DFT results

- Bi₂O₂S (bismuth oxysulphide) (Pnnm): GGA-PBEsol mean atomic volume 17.4 A^3/atom
- CaCu₂Sn₂ intermetallic (C2/m), under uniaxial strain of -1% in the [001] direction: r²SCAN+D3(BJ) mean atomic volume 20.6 A^3/atom
- bcc elemental sodium, (111) plane strained biaxially by -2.25%: EAM (force field) mean atomic volume 38.2 A^3/atom; vs experiment: unstrained Na (Im-3m): volume 39.49 Å³/atom (293 K, diffraction)
- Hg₃CdS₃Se (R3m): PET-OMAD-S (machine-learned potential) mean atomic volume 26.0 A^3/atom
- MoTaS₃Se (P3m1): LDA mean atomic volume 18.3 A^3/atom
- Mg₄SnS₅ (magnesium tin sulfide) (Immm): MS1 mean atomic volume 19.2 A^3/atom
- Co₈Sn intermetallic (I4/mmm): r²SCAN+rVV10 mean atomic volume 11.7 A^3/atom
- ZrHfS₃Se (Pm), under uniaxial strain of +2% in the [001] direction: r²SCAN+D3(BJ) mean atomic volume 23.6 A^3/atom
- HgZn₅S₂Te₄ (P3m1): GGA-PBEsol mean atomic volume 25.9 A^3/atom
- Cs2RbInF4 (P2/m): vdW-DF2 mean atomic volume 26.0 A^3/atom
- LaAg2Al2 (I4/mmm), at 3 GPa: LAK mean atomic volume 21.7 A^3/atom
- TaN (tantalum mononitride) (P6̄2m), pressure: 8 GPa: HSE06 mean atomic volume 11.0 A^3/atom; vs experiment: TaN (P-62m) at ambient pressure: volume 11.34 Å³/atom (diffraction)
- zinc-blende boron monophosphide, under uniaxial strain of -1% in the [110] direction: LDA mean atomic volume 11.4 A^3/atom; vs experiment: unstrained BP (F-43m): volume 11.77 Å³/atom (diffraction)
- WMo2Co2 (I4mm): r²SCAN mean atomic volume 13.7 A^3/atom
- C (Fd-3m): r²SCAN mean atomic volume 5.6 A^3/atom; vs experiment: volume 5.67 Å³/atom (293 K, diffraction)
- AuPSe4 (P-1): r²SCAN+rVV10+SOC mean atomic volume 28.6 A^3/atom
- Ca2AgCuS4 (C2/m): PET-OMAD-S (machine-learned potential) mean atomic volume 20.4 A^3/atom
- Ti₂Sr₂Ba₂Se₅S₃ (P1): r²SCAN+SOC mean atomic volume 29.6 A^3/atom
- L12 Ir₃Ta (Pm3̄m), pressure: 8 GPa: PET-MAD-S 1.6 (machine-learned potential) mean atomic volume 14.5 A^3/atom; vs experiment: Ir3Ta (Pm-3m) at ambient pressure: volume 14.70 Å³/atom (diffraction)
- Zn₂Cd₂Mg₂SeS₅ (P1): HISS mean atomic volume 22.8 A^3/atom
- L21 AlCu₂Ti, (001) plane strained biaxially by -0.8%: MS0 mean atomic volume 13.2 A^3/atom; vs experiment: unstrained AlCu2Ti (Fm-3m): volume 13.66 Å³/atom (diffraction)
- FeSnSi (iron tin silicide) (I4/mmm): PET-OMat-S (machine-learned potential) mean atomic volume 15.8 A^3/atom
- YGaSi₂ (yttrium gallium silicide) (P4/mmm): LDA mean atomic volume 17.3 A^3/atom
- CoNi₃Cu₂ intermetallic (P3m1): HSE06 (remark: doubtful) mean atomic volume 11.6 A^3/atom